TaCoNi2 [P4/mmm] was studied in r2SCAN+rVV10, where its atomic volume equals 12 Å³/atom.

Within PET-OMat-S (machine-learned potential), LaPtIn$_{4}$Ga$_{2}$ [P4/mmm] (-3% (001) biaxial strain) is found to have an atomic volume of 23 Å³/atom.

Within r2SCAN, Ti$_{3}$Cr$_{2}$C$_{2}$N$_{3}$ [I4mm] (at a pressure of 12 GPa) (remark: doubtful) is found to have an atomic volume of 9 Å³/atom.

ScAgCuAl [F-43m] was studied in SCAN, where its atomic volume equals 16 Å³/atom.

Within PBEsol, Li$_{4}$Pb$_{2}$S$_{5}$O [Cm] is found to have an atomic volume of 20 Å³/atom.

Within r2SCAN, ordered MgCo$_{5}$As$_{1.5}$P$_{0.5}$ [C2] (remark: doubtful: it relaxed to a cell whose proportions differ from the given one's by over 8%) is found to have an atomic volume of 13 Å³/atom.

Co$_{2}$Pt$_{7}$ [P$\bar{3}$1m] was studied in SevenNet-0 (machine-learned potential), where its atomic volume equals 15 Å³/atom.

Al$_{6}$C$_{3}$N$_{2}$ [R$\bar{3}$m] was studied in r2SCAN, where its atomic volume equals 11 Å³/atom. Experiment gives it a volume of 11.08 Å³/atom (diffraction).

Within AM05, ordered Al$_{0.5}$Ga$_{0.5}$ [R$\bar{3}$m] is found to have an atomic volume of 17 Å³/atom.

YMnIn [C2/m] was studied in PBEsol, where its atomic volume equals 21 Å³/atom.

Within r2SCAN, ordered La$_{2}$Ni$_{3}$AuSi$_{0.5}$Ge$_{3.5}$ [I$\bar{4}$2m] (-1% (001) biaxial strain) is found to have an atomic volume of 18 Å³/atom.

Within r2SCAN, Cr$_{2}$Pd$_{3}$Pt$_{3}$ [Fmmm] (remark: not the ground state) is found to have an atomic volume of 15 Å³/atom.